First-principles data

DFT-PBEsol gives Rb$_2$CaH$_4$ (space group I4/mmm) ((110) biaxial strain, ε = -1%) a conduction-band effective mass of 0.75 m0.
DFT (LDA) predicts that Hf$_2$TiNbN$_4$ (space group Cmmm) ((001) biaxial strain, ε = +0.5%) has an electronic DOS in a window of about ±0.2 eV centered on the Fermi energy of 0.402 states/eV per atom.
rev-vdW-DF2 gives BaSrHf2O6 (space group P4/mmm) (remark: doubtful) a hole conductivity effective mass (directional harmonic mean) of 1.159 m0.
DFT-PBEsol predicts that CoPt$_4$Pd$_3$Si$_8$ (space group Pm) (+3.6% [100] uniaxial strain) has a calculated band gap of 0.00 eV.
rSCAN gives ZnSiN$_2$ (space group R$\bar{3}$m) ((0001) biaxial strain, ε = -3%) a calculated band gap of 3.09 eV.
DFT-HSE06 gives Na$_3$Li$_2$F$_5$ (space group I4/mmm) a calculated minimum vertical band gap of 8.732 eV.
DFT-PBE predicts that HfZrC$_2$ (space group R$\bar{3}$m) (under +3.38% shear between [1$\bar{1}$00] and [11$\bar{2}$0]) has an electronic DOS in a window of about ±0.2 eV centered on the Fermi energy of 0.149 states/eV per atom, an elastic strain energy of 7.950 meV per atom and a tangential stress of 5.817 GPa.
MACE-MPA-0 (machine-learned potential) gives WO$_3$ (space group P$\bar{4}$2$_1$m) (+1.5% [110] uniaxial strain) (remark: doubtful) a lowest zone-center optical phonon frequency (negative if imaginary) of 13.53 cm⁻¹.
DFT-PBE gives SiO$_2$ (space group P6$_2$22) a lowest zone-center optical phonon frequency (negative if imaginary) of -56.72 cm⁻¹, an average electronic part of the relative permittivity of 2.354, a n$_∞$ (orientational average) of 1.534 and a birefringence (n$_e$ − n$_o$) of 0.006. When it is measured, the refractive index is 1.54 (high (β) quartz, at 589 nm, mean index, high-temperature form) and the size of the birefringence is 0.0076 (high quartz (α-quartz in the source's naming), high-temperature phase, stable above 575 C). When SiO2 (phase not stated) is measured, the electronic permittivity is 2.3 (from n squared).
DFT-PBEsol gives HfZrPdPtSi2 (space group #26) ((010) plane strained biaxially by +0.8%) an elastic strain energy of 2.159 meV per atom and a mean in-plane normal stress in the tension-positive convention of 2.718 GPa.
DFT-PBE predicts that Ca$_2$FeSbO$_6$ (space group P2$_1$/m) ((100) biaxial strain, ε = +1.5%) (remark: not the ground state) has a calculated band gap of 0.00 eV.
rVV10 gives AlP (space group P63/mmc) a stiffness matrix element C11 of 160.6 GPa, a stiffness matrix element C12 of 112.1 GPa, a stiffness matrix element C13 of 1.79 GPa, a stiffness matrix element C33 of 16.94 GPa and a stiffness matrix element C44 of 0.09 GPa.
DFT-PBEsol predicts that InCl (space group Cmcm) (-1.2% uniaxial strain along [010]) has a longest center-to-vertex distance in the In coordination polyhedron of 3.335 Å and an average transverse strain of 0.334 %.
DFT-HSE06 gives MgNiTi$_2$O$_6$ (space group R3) ((0001) biaxial strain, ε = -1%) a calculated band gap of 4.32 eV.
HSE06@PBE predicts that Sn$_4$GeSiO$_8$ (space group P3m1) has a calculated band gap of 2.12 eV.
rev-vdW-DF2 predicts that Ta5W3C8 (space group R-3m) has an electronic DOS in a window of about ±0.4 eV centered on the Fermi energy of 0.360 states/eV per atom.
r2SCAN+rVV10 predicts that AlBSb2 (space group P-3m1) (remark: doubtful: it includes the strain energy of another functional's geometry) has a formation energy from the elements of 0.35 eV/atom.
GW (G₀W₀@PBE) predicts that ScTaO$_4$ (space group P$\bar{4}$m2) has a calculated band gap of 3.99 eV.
DFT-PBE predicts that Mn4Te3Se (space group R-3m) (-0.75% uniaxial strain along [0001]) has a maximum site-projected spin moment of 4.410 Bohr magnetons.
DFT (LDA) gives graphite (C) (space group P63/mmc) a V/N of 8.5 A^3/atom. Measurements on it find a volume of 8.82 Å³/atom (diffraction).
DFT-PBEsol predicts that GeSe2 (space group P6222) has a V/N of 34.1 A^3/atom.
DFT (LDA) gives La2GeBr2 (space group R-3m) a calculated minimum vertical band gap of 0.403 eV.
rev-vdW-DF2 predicts that PtS (space group P4$_2$/mmc) ((100) biaxial strain, ε = -1.5%) (remark: without LO-TO splitting) has an ω$_{max}$(Γ) of 489 cm⁻¹.
DFT-PBEsol gives Bi$_2$FeAlO$_6$ (space group R3) (-1% [0001] uniaxial strain) (remark: not the ground state) an average transverse strain of 0.156 %.